First-principles data

* Ca₂CrO₄ in I4/mmm: r2SCAN lattice parameter a 3.692 angstrom, cell parameter along the c axis 12.02 angstrom, calculated density 3.974 g cm⁻³, mean distance to the closest neighbouring atom 2.002 angstrom, shortest center-to-vertex distance in the Cr coordination polyhedron 1.846 angstrom, largest Cr–ligand distance in the first coordination shell 1.969 angstrom
* MnCo₅Sb in P4/mmm: r2SCAN (remark: doubtful: it relaxed to a cell whose proportions differ from the given one's by over 8%) volume per atom 13.6 Å3/atom
* NpSe₂ in P4/nmm: PBEsol volume per atom 21.6 Å3/atom
* Ta₂NbSe₄ in Pm: PET-MAD-S 1.6 (machine-learned potential) Hill shear modulus 47.94 GPa, E_VRH 118.4 GPa, ν_VRH 0.235, polycrystalline longitudinal elastic wave velocity vl 4.061 km/s, polycrystalline transverse sound velocity 2.390 km/s, θD from elastic constants 282.4 K
* C26H16S2 in P2/c: HSE06+D3(BJ) theoretical Eg (direct) 3.263 eV
* FeInF₆ in R3̄m: PBEsol (remark: not the ground state; without LO-TO splitting) highest-frequency Γ mode without LO–TO splitting 529 cm⁻¹
* Pb₃As₂O₈ in C2/m, in the Pb₃P₂O₈ lattice: r²SCAN+rVV10 (remark: doubtful) conduction-band effective mass 0.59 m₀
* CuInGaTe₄ in P222: TASK near-Fermi-level density of states (DOS, window half-width ≈ 0.2 eV) 0.557 states/eV per atom
* Ba₂CoAuN₂ in Pmmm: MACE-MPA-0 (machine-learned potential) θD from elastic constants 218.1 K
* Ni3Te4 in R-3m, at 10 GPa: HSE06 volume per atom 18.1 Å3/atom
* In₅Al₃N₄Sb₄ in R3m: HSE03 theoretical E_gap 0.00 eV
* Ba₄Hg₂AsP₃ in P1, P1 atomic arrangement with 38% mixed pairs: MACE-MPA-0 (machine-learned potential) volume per atom 31.8 Å3/atom
* HgF in F4̄3m: RPA@r²SCAN energy relative to the I4/mmm phase 530.0 meV/atom
* Mg₃BeN₂O in P4/mmm: PBE0 volume per atom 10.2 Å3/atom
* Sc4AlSiNO8 in P21/c: BLYP (remark: doubtful) direction-averaged hole mass mh (harmonic mean) 3.723 m₀
* La₂Co₂Pb in R3̄m: HSE06 volume per atom 30.0 Å3/atom
* MgTiSi2O7 in C2: SevenNet-0 (machine-learned potential) ΔHf -2.89 eV per atom
* B2 RuAl in Pm-3m: OFR2 volume per atom 13.2 Å3/atom; vs experimental value: volume = 13.39 Å³/atom (diffraction)
* Ba2LaCoO6 in Fm-3m, +2% biaxial strain in the (001) plane: AM05 net magnetic moment μ 0.20 μB per atom
* WPd₄ in R3̄m: LDA near-Fermi-level density of states (DOS, window half-width ≈ 0.2 eV) 1.133 states/eV per atom
* Ag₇In in Pmmm: LAK near-Fermi-level density of states (DOS, window half-width ≈ 0.2 eV) 0.258 states/eV per atom
* Mn3Si in Fm-3m, -0.5% uniaxial strain along [111]: rSCAN near-Fermi-level density of states (DOS, window half-width ≈ 0.2 eV) 0.479 states/eV per atom, average Fermi velocity 2.788 10⁵ m/s, DOS spin polarization near EF -71.36 %, largest single-site spin moment (m_max) 1.722 μB; vs experimental value: unstrained Mn3Si (DO3, Fm-3m): ordered moment = 1.7 μB (for Mn, B site, neutron diffraction)
* BaPbHgO₂Br₂ in Cm: LDA (remark: doubtful) direction-averaged hole mass mh (harmonic mean) 2.305 m₀
* SnGeSSe in P2₁/m, -1% equibiaxial strain in (001): SCAN theoretical E_gap 0.77 eV